{"formula": "Sc3HfCo4", "sg": "Pmmm", "case": "(001) in-plane biaxial strain of -1.5%", "xc": "r²SCAN", "magnetic moment [μ_B/atom]": 0.20}
{"formula": "B2 CoFe", "xc": "BEEF-vdW", "magnetic moment [μ_B/atom]": 2.26, "experiment": "saturation moment per atom = 2.35 μB (CuZn type, 0 K, ordered state)"}
{"formula": "BaCoSeSO8", "sg": "Cm", "case": "spins parallel", "xc": "BEEF-vdW", "magnetic moment [μ_B/atom]": 0.25}
{"formula": "FeCo3Ru4Ni6", "sg": "Pm", "xc": "HSE06", "remark": "doubtful: the cell isn't fully relaxed", "magnetic moment [μ_B/atom]": 1.43}
{"formula": "MnCoZn4", "sg": "Immm", "case": "fixed MnRuZn4 cell", "xc": "r²SCAN", "magnetic moment [μ_B/atom]": 0.85}
{"formula": "Fe3CuPtNi7", "sg": "Pmmm", "xc": "r²SCAN", "magnetic moment [μ_B/atom]": 1.22}
{"formula": "Fe3Pd3Mn2", "sg": "Pmmm", "case": "under biaxial strain of +1.6% in the (001) plane, other dimensions fixed", "xc": "r²SCAN", "remark": "not the ground state", "magnetic moment [μ_B/atom]": 2.30}
{"formula": "BaCaMnO4", "sg": "I4mm", "case": "fixed BaSrMnO4 cell", "xc": "r²SCAN", "magnetic moment [μ_B/atom]": 0.00}
{"formula": "WCo5", "sg": "Cmmm", "case": "-1.2% biaxial strain in the (001) plane", "xc": "GGA-PBEsol", "magnetic moment [μ_B/atom]": 0.58}
{"formula": "Mn3Ga", "sg": "P63/mmc", "xc": "GGA-PBEsol", "remark": "not the ground state", "magnetic moment [μ_B/atom]": 0.78, "experiment": "Mn3Ga (D022, I4/mmm): saturation moment per atom = 0.26 μB"}
{"formula": "Ir4Mn", "sg": "C2/m", "case": "at 2 GPa", "xc": "vdW-DF-C09", "magnetic moment [μ_B/atom]": 0.00}
{"formula": "inverse Heusler Fe2CoGe", "case": "+2% [001] uniaxial strain", "xc": "GGA-PBEsol", "magnetic moment [μ_B/atom]": 1.26, "experiment": "unstrained Fe2CoGe (F-43m): saturation moment per atom = 1.35 μB (polycrystal, 5 K, SQUID magnetometry at 5 T)"}
{"formula": "Ba2CoZnO2S2", "sg": "P3m1", "case": "(0001) in-plane biaxial strain of +3.6%", "xc": "r²SCAN", "magnetic moment [μ_B/atom]": 0.38}
{"formula": "Ni3In", "sg": "Pm-3m", "xc": "HSE06", "magnetic moment [μ_B/atom]": 0.35}
{"formula": "Ni3Sn", "sg": "Pm-3m", "case": "fixed Ni3Fe cell", "xc": "BLYP", "magnetic moment [μ_B/atom]": 0.00}
{"formula": "Co5Al", "sg": "P4/mmm", "xc": "HSE06", "magnetic moment [μ_B/atom]": 1.43}
{"formula": "TiMnCrO6", "sg": "P312", "case": "applied [0001]–[1-100] shear of +3.6%", "xc": "HSE06", "remark": "not the ground state", "magnetic moment [μ_B/atom]": 0.56}
{"formula": "SmCo3B2", "sg": "P6/mmm", "case": "-2.4% uniaxial strain along [0001]", "xc": "GGA-PBEsol", "magnetic moment [μ_B/atom]": 0.80, "experiment": "unstrained SmCo3B2 (P6/mmm): saturation moment per atom = 0.02 μB"}
{"formula": "Ba3HfMn2O9", "sg": "P-3m1", "case": "+4.5% shear strain between [0001] and [11-20]", "xc": "PBEsol+U", "magnetic moment [μ_B/atom]": 0.00}
{"formula": "Co2Pt2Cu3", "sg": "C2/m", "case": "under biaxial strain of +1.5% in the (001) plane, other dimensions fixed", "xc": "HSE03", "magnetic moment [μ_B/atom]": 0.70}
{"formula": "FePt6Ag", "sg": "P4/mmm", "xc": "rMS-RPBEl", "magnetic moment [μ_B/atom]": 0.57}
{"formula": "Rb3CrTe4", "sg": "I-43m", "case": "under biaxial strain of -1.5% in the (001) plane, other dimensions fixed", "xc": "GGA-PBEsol", "magnetic moment [μ_B/atom]": 0.12}
{"formula": "Rh2MnIn", "sg": "P4/mmm", "xc": "r²SCAN", "magnetic moment [μ_B/atom]": 1.16}
{"formula": "BaFeCoO6", "sg": "P312", "case": "under an applied pressure of 1.5 GPa", "xc": "r2SCAN-L", "magnetic moment [μ_B/atom]": 0.56}